DFT results

GW (G0W0 from PBE) predicts that ReO3-type AlF3 has a calculated energy band gap of 12.44 eV. In the lab, AlF3 (R-3c) shows a band gap of 11.0 eV (approximate value). LDA predicts that Pt4AgZnIn2 in P4/mmm has a D_calc of 15.80 g/cc, a nearest-neighbor distance averaged over all atoms of 2.744 Å, an a of 4.060 Å, a lattice parameter c of 7.546 Å and a ⟨d⟩ from the Zn site to its 12 NNs of 2.768 Å. LDA gives tetragonal Fe2B in I4/mcm a largest local spin magnetic moment μ_spin of 1.099 μ_B. Measurements on it find an ordered moment of 1.9 μB (tetragonal CuAl2-type, for Fe). PBEsol gives monoclinic NbTaLi2O6 in C2/c an energy relative to the C2 ordering of -0.184 meV/atom. MEAM (force field) predicts that tetragonal NiFeMn2 in P4/mmm (-2.25% (100) biaxial strain, out-of-plane dimension fixed) has an E_strained − E_unstrained of 12.26 meV/atom and a ⟨σ∥⟩ (tension positive) of -7.776 GPa. PBEsol gives a 2D form of Sn3BaO4 (lattice fixed to that of PbSn3O4) a nearest-neighbor distance averaged over all atoms of 2.180 Å, a thickness between the outermost atoms of 2.581 Å and a ⟨d⟩ from the Ba site to its 4 NNs of 2.477 Å. PBE gives orthorhombic PtCr2BC in Cmcm an E_f of 0.03 eV atom⁻¹. PBEsol predicts that tetragonal Mn2Sb in P4/nmm (shear strain of +4.5% between the [001] and [110] directions) (remark: not the ground state; doubtful) has a nearest-neighbor distance averaged over all atoms of 2.624 Å. SevenNet-l3i5 (machine-learned potential) predicts that tetragonal CoMoSi4 in P4/mmm (remark: without LO-TO splitting) has a highest Γ-point phonon frequency of 414 1/cm. PBEsol gives orthorhombic Nb3HfN4 in Imm2 (+3% (100) biaxial strain, out-of-plane dimension fixed) a density of states within about 0.2 eV of the Fermi energy of 0.362 states/eV per atom, an E_strained − E_unstrained of 42.93 meV/atom and a ⟨σ∥⟩ (tension positive) of 20.33 GPa. PBE+D3(BJ) gives a 2D form of Sb2Te3 (remark: without LO-TO splitting) a highest Γ-point phonon frequency of 177 1/cm. GFN1-xTB (tight binding) gives hexagonal MoWS2Se2 in P-6m2 a stiffness matrix element C13 of 11.94 GPa, a stiffness matrix element C33 of 78.30 GPa, a stiffness matrix element C44 of 9.36 GPa and a Poisson's ratio (Hill) of 0.266. PBE+U gives monoclinic CoLiNaO2 in P21/c an E_f of -1.58 eV atom⁻¹. SevenNet-0 (machine-learned potential) gives tetragonal SnZrBa2O6 in P4/mmm a mean atomic volume of 15.1 Å^3/atom. PBEsol gives orthorhombic GaInN2 in Pmn21 an electron effective mass of 0.05 m_0. PBE+D3(BJ) gives tetragonal SnBaF4 (remark: without LO-TO splitting) a highest Γ-point phonon frequency of 437 1/cm. As measured, SnBaF4 (P4/nmm) has a highest zone-centre phonon of 467 cm⁻¹ (powder, Raman at ambient pressure). HSE06 gives rhombohedral Ga8P3NAs4 in R3m (biaxial ε∥ = -0.75%, (0001) plane) (remark: doubtful: it includes the strain energy of another functional's geometry) an E_strained − E_unstrained of 3.176 meV/atom. r2SCAN gives SnMoSSe3 in P3m1 (remark: doubtful: it includes the strain energy of another functional's geometry) an E_f of -0.32 eV atom⁻¹. PBEsol predicts that BiNb2Ge2Sb in P4mm (+0.8% biaxial strain in the (100) plane) has a density of states within about 0.2 eV of the Fermi energy of 0.291 states/eV per atom, an E_strained − E_unstrained of 1.703 meV/atom and a ⟨σ∥⟩ (tension positive) of 1.846 GPa. PBEsol gives hexagonal Pt3AgB in P6/mmm a D_calc of 16.30 g/cc, a nearest-neighbor distance averaged over all atoms of 2.255 Å, an a of 5.489 Å, a lattice parameter c of 5.498 Å and an average distance from the Ag site to the atoms in its nearest-neighbour shell of 3.050 Å. LDA predicts that orthorhombic ZrSc2As2S2 in Pmmm (biaxial ε∥ = -3%, (010) plane) has a mean atomic volume of 19.2 Å^3/atom. GW (G0W0 from PBE) predicts that rocksalt PbSe has a calculated energy band gap of 0.59 eV. Measurements on it find a band gap of 0.26 eV (halite, 298 K). CHGNet 0.3.0 (machine-learned potential) gives HfTiO4 in I-4m2 (+1.5% biaxial strain in the (110) plane) a mean atomic volume of 13.1 Å^3/atom. HSE06@PBE predicts that a sheet of BiSbTe3 (-1.5% uniaxial strain in its plane, at right angles to a shortest lattice vector) has a calculated minimum vertical band gap of 1.345 eV. SevenNet-0 (machine-learned potential) predicts that monoclinic Ga4SbP3As2 in Cm (remark: doubtful: it relaxed to a cell whose proportions differ from the given one's by over 8%) has a mean atomic volume of 23.2 Å^3/atom. PBE0@PBE predicts that tetragonal SnZrSr2O6 in I4/m has a calculated energy band gap of 6.79 eV. PBEsol gives hexagonal Nb2Se3Te in P-6m2 (15% unlike-species pairs, P3m1 ordering) (remark: doubtful: it includes the strain energy of another functional's geometry) an E_f of -0.77 eV atom⁻¹. PBE predicts that calcite-type MnCO3 (-3% (0001) biaxial strain, out-of-plane dimension fixed) has a largest local spin magnetic moment μ_spin of 4.447 μ_B, an E_strained − E_unstrained of 18.92 meV/atom and a ⟨σ∥⟩ (tension positive) of -9.585 GPa. When unstrained MnCO3 (calcite, R-3c) is measured, the ordered moment is 5 μB (for Mn). PBE+D3(BJ) gives monoclinic AlCuCl2Br2 in Cm a calculated energy band gap of 1.58 eV. As measured, AlCuCl2Br2 (alloy, P-42c) has an optical gap of 4.39 eV (diffuse reflectance onset). PBEsol gives rhombohedral InNaO2 in R-3m a D_calc of 4.613 g/cc, a nearest-neighbor distance averaged over all atoms of 2.136 Å, an a of 3.312 Å, a lattice parameter c of 19.30 Å and a ⟨d⟩ from the Na site to its 2 NNs of 2.113 Å. SCAN predicts that rhombohedral Fe2OS in R3m (remark: doubtful) has a density of states within about 0.2 eV of the Fermi energy of 0.460 states/eV per atom. r2SCAN gives hexagonal ZnS in P63mc (+1.6% (0001) biaxial strain, out-of-plane dimension fixed) a nearest-neighbor distance averaged over all atoms of 2.349 Å, a shortest Zn–X distance (X in the first shell) of 2.348 Å and a largest Zn–ligand distance in the first coordination shell of 2.362 Å.